Calculated properties

Crystal; Symmetry; Case; Method; Remark; Result; lab value
B1 ZnO; -; (1 1 0) surface plane, 7.6 Å slab; GGA-PBEsol; -; WF 5.02 eV; ZnO (P63mc): work function = 4.6 eV (catalyst support, n-type)
SrZn₂F₆; P3̄1m; -; BEEF-vdW; -; computed minimum direct band gap 5.128 eV; -
Ag₉Ga₂Sn₁₆; Cm; short dopant–dopant distance; AM05; -; D(E) averaged from about 0.4 eV below to about 0.4 eV above EF 0.391 states/eV per atom; -
SrCuInS3; Cmcm; -; GGA-PBEsol; -; formation enthalpy -1.01 eV per atom; -
Co₂Ge; Pnma; (1 0 0) surface plane, 4.9 Å slab; GGA-PBEsol; -; "D(E) averaged from about 0.2 eV below to about 0.2 eV above EF 1.173 states/eV per atom; max. atomic spin moment ms 1.594 μ_B"; -
BSi2P; I-42d; Ga substituting for B, 1 in 10; HSE06 hybrid DFT; -; substitution energy E_sub 1.42 eV; -
LaPd₄In₂; -; film, in (101) orientation,, ≈9-Å-thick layer with the outermost In substituted by Sn, indices in the ordered crystal's lattice basis; N12; -; WF 4.10 eV; -
Mo₂Ru₅Cu; Amm2; -; HSE06 hybrid DFT; -; volume per atom 13.5 Å^3/atom; -
Ir₂Ni₅Pt₇Ag₂; I4̄2m; -; PET-OMat-S (machine-learned potential); -; volume per atom 14.3 Å^3/atom; -
Ti₃MnPd₄; P4/mmm; -; GGA-PBEsol; -; min. optical phonon freq. at Γ (imag. as negative) 63.54 cm^-1; -
Ti₂TaIr; P4/mmm; -; PET-OMAD-S (machine-learned potential); -; formation enthalpy -0.49 eV per atom; -
Y₂Cr₂CSi₂; C2/m; neutral chromium antisite on the yttrium site (Cr_Y), 28 atoms/cell; SCAN+rVV10; doubtful: the cells may be in different spin or electronic states, so their differences needn't come from the stated change; D(E) averaged from about 0.4 eV below to about 0.4 eV above EF 0.443 states/eV per atom; -
CuCoGaO4; Imma; -; rMS-RPBEl; not the ground state; "D(E) averaged from about 0.4 eV below to about 0.4 eV above EF 0.511 states/eV per atom; spin polarization near EF -4.37 %; max. atomic spin moment ms 2.651 μ_B"; -
ScHfAu₄; P4/mmm; -; r2SCAN meta-GGA; -; D(E) averaged from about 0.2 eV below to about 0.2 eV above EF 0.240 states/eV per atom; -
Ag₄Hg₂SiGeS₈; Pm; -; MACE-MPA-0 (machine-learned potential); -; bulk modulus 50 GPa; -
Hg₃Zn₅FeSe₉; Cm; short dopant–dopant distance; r2SCAN meta-GGA; -; shortest Fe–Fe distance 3.965 Å; -
FePt₅Zn₄; P4/mmm; (1 1 0) surface plane, 4.0 Å slab; PBEsol+SOC; -; "D(E) averaged from about 0.2 eV below to about 0.2 eV above EF 0.552 states/eV per atom; max. atomic spin moment ms 3.086 μ_B; maximum on-site orbital magnetic moment (absolute value) 0.057 μ_B"; -
Sr3CaIrO6; R-3c; Cl substituting for O, 1 in 24; mBEEF; doubtful: it includes the strain energy of another functional's geometry; substitution energy E_sub 1.79 eV; -
Pt₄Cu₃; I4/mmm; (1 0 0) surface plane, 6.8 Å slab; r2SCAN meta-GGA; -; D(E) averaged from about 0.2 eV below to about 0.2 eV above EF 0.745 states/eV per atom; -
Ca₂NI; P6₃/mmc; neutral calcium-site vacancy (V_Ca), 32 atoms/cell; r2SCAN meta-GGA; -; "computed largest eigenvalue gap in the neighborhood of the Fermi level 2.160 eV; computed gap between the highest occupied and lowest unoccupied levels 0.036 eV"; -
CaAg₂S₂; P3̄m1; (112̄0) surface plane, 6.2 Å slab; GGA-PBEsol; -; computed electronic band gap 1.07 eV; -
Zr₅NiSb₃; P6₃/mcm; -; HSE12s; -; D(E) averaged from about 0.4 eV below to about 0.4 eV above EF 0.497 states/eV per atom; -
TaSn₂; P6₂22; (112̄0) surface plane, 3.6 Å slab; r2SCAN meta-GGA; -; computed electronic band gap 0.00 eV; -
perovskite NaOsO₃; -; (1 0 0) surface plane, 10.7 Å slab; HSE06 hybrid DFT; -; computed electronic band gap 0.00 eV; bulk NaOsO3 (Pnma): band gap = 0.1 eV (extrapolated to 0 K, by optical conductivity)
CaVGe₃; P6₃/mmc; (101̄0) surface plane, 10.6 Å slab; GGA-PBEsol; -; computed electronic band gap 0.00 eV; -
Ga₂AlPAs₂; P3m1; neutral aluminum-site vacancy (V_Al) (next to 1 As and 3 P), 48-atom cell, μi = μi(pure element); DFT-LDA; doubtful: it includes the strain energy of another functional's geometry; E_f 4.53 eV; -
Pt2CuAl; P4/mmm; Li substituting for Cu, 1 in 8; SG4; -; D(E) averaged from about 0.4 eV below to about 0.4 eV above EF 0.227 states/eV per atom; -
Pt₂Pd₂Sn; -; film, in (100) orientation,, ~9 Å thick ({100} of the parent tetragonal lattice), outermost Pd replaced by Co; r2SCAN meta-GGA; -; WF 4.65 eV; -
Sc₂InAl₂N₅; Imm2; -; r²SCAN+D3(BJ)-ATM; -; computed electronic band gap 1.82 eV; -
Pd2AuSnSb; P3m1; neutral Au-on-Sb antisite, 30-atom cell, from the pure elements; BEEF-vdW; doubtful: it includes the strain energy of another functional's geometry; E_f 0.02 eV; -
BaTa₂O₆; C2/m; (0 1 0) surface plane, 7.8 Å slab; r2SCAN meta-GGA; -; ionization potential 6.41 eV; -
PdZn₅; -; film, in (010) orientation,, ≈12-Å-thick layer; HSE06 hybrid DFT; -; WF 4.33 eV; -